Computed values

According to RPBE, RbW2O6 (Fd-3m) (remark: doubtful: the average over energy may be far from the value at the Fermi level itself, and can even change the other way) has an average DOS within approximately ±0.4 eV of the Fermi level of 0.504 states/eV per atom.
At the DFT (r2SCAN) level, CdCaPF (P4/nmm) shows a volume of 18.4 A^3/atom.
According to DFT-PBEsol, AuYH2O4 (Pm) has an average DOS within approximately ±0.2 eV of the Fermi level of 0.332 states/eV per atom.
At the MACE-MPA-0 (machine-learned potential) level, cubic caesium lead fluoride (-0.5% uniaxial strain along [111]) shows a volume of 23.6 A^3/atom. As measured, unstrained CsPbF3 (Pm-3m) has a volume of 22.12 Å³/atom (diffraction).
According to DFT-PBE, rhodium ditelluride (RhTe2) (Pa-3) has a D_calc of 8.551 g/cc, a mean distance to the closest neighbouring atom of 2.695 angstrom, an a-axis lattice constant of 6.528 angstrom and a ⟨d⟩ from the Rh site to its 6 NNs of 2.695 angstrom. When it is measured, the density is 8.84 g/cm³ (pyrite, polycrystal) and a = 6.441 Å (pyrite, low-temperature form).
According to r2SCAN+rVV10, Sn3SiO8 (Pmmm) (+2% biaxial strain in the (010) plane) has an orientationally averaged effective hole mass (harmonic average) of 2.104 m_e.
At the HSE06@PBE level, Cd2SSe (P3m1) shows a calculated lowest direct band-gap energy E_dir of 1.611 eV.
According to CHGNet 0.3.0 (machine-learned potential), ruthenium silicide (RuSi2) (Fm-3m) (remark: without LO-TO splitting) has a top zone-centre optical mode of 126 cm⁻¹.